Simulation summary

Ba<sub>2</sub>AsCl (P3m1, no. 156); r2SCAN+rVV10; cell volume per atom 36.2 A^3/atom
LaPd<sub>2</sub>Ga<sub>2</sub> (P4/nmm, no. 129); r²SCAN; cell volume per atom 19.6 A^3/atom
NiPt3S4 (Cmmm); r²SCAN; cell volume per atom 17.9 A^3/atom
NaLiTe (P6<sub>3</sub>mc, no. 186); r²SCAN; cell volume per atom 24.1 A^3/atom [experimental value: NaLiTe (Pnma): volume = 25.07 Å³/atom (diffraction)]
LiNiRuGe (Pnma, no. 62); GGA-PBEsol; cell volume per atom 11.8 A^3/atom
CuBeP (F-43m, no. 216); LAK; cell volume per atom 12.9 A^3/atom
Rb₂NaBiF₆ (Fm3̄m, no. 225); r²SCAN; cell volume per atom 18.1 A^3/atom [experimental value: volume = 18.24 Å³/atom (diffraction)]
CaIn<sub>7</sub>Sn (Cm, no. 8); r²SCAN; cell volume per atom 26.9 A^3/atom
YSb<sub>2</sub>O<sub>4</sub>I (P4/mmm, no. 123); r²SCAN; cell volume per atom 17.4 A^3/atom
TiP (titanium phosphide) (Fm-3m, no. 225); GGA-PBEsol; cell volume per atom 15.0 A^3/atom
Cs2NiTe4 (Cmcm); r2SCAN+rVV10; cell volume per atom 40.0 A^3/atom
Mg<sub>5</sub>BeP<sub>4</sub> (P-3m1, no. 164); r²SCAN; cell volume per atom 18.2 A^3/atom
gamma′-Fe4N (Pm-3m); r²SCAN; cell volume per atom 10.9 A^3/atom [experimental value: Fe4N (P-43m): volume = 10.89 Å³/atom (diffraction)]
AcSi<sub>3</sub> (P6<sub>3</sub>/mmc, no. 194); r²SCAN; cell volume per atom 21.4 A^3/atom
NaBiTi2O6 (Pmm2); r²SCAN; cell volume per atom 12.4 A^3/atom
LiPdCuAs (F-43m, no. 216); r²SCAN; cell volume per atom 13.6 A^3/atom
LiCa<sub>2</sub>CuSb<sub>4</sub> (P-4m2, no. 115); r2SCAN+rVV10; cell volume per atom 24.1 A^3/atom
OsP (Pnma); r²SCAN; cell volume per atom 14.1 A^3/atom
CsB(OH)<sub>4</sub> (P4/n, no. 85), ISPIN = 1; r²SCAN; cell volume per atom 10.9 A^3/atom
NaTlO (R-3m, no. 166); HSE; cell volume per atom 19.3 A^3/atom
MgHg2 (Fddd); r²SCAN; cell volume per atom 21.9 A^3/atom [experimental value: MgHg2 (I4/mmm): volume = 21.60 Å³/atom (diffraction)]
ScOI (scandium oxyiodide) (P2<sub>1</sub>/c, no. 14); r²SCAN; cell volume per atom 23.6 A^3/atom
CaCd<sub>3</sub> (P6<sub>3</sub>/mmc, no. 194); r²SCAN; cell volume per atom 24.2 A^3/atom
La<sub>2</sub>O<sub>2</sub>(SO<sub>4</sub>) (lanthanum oxysulfate) (C2/c, no. 15); r2SCAN+D4; cell volume per atom 13.6 A^3/atom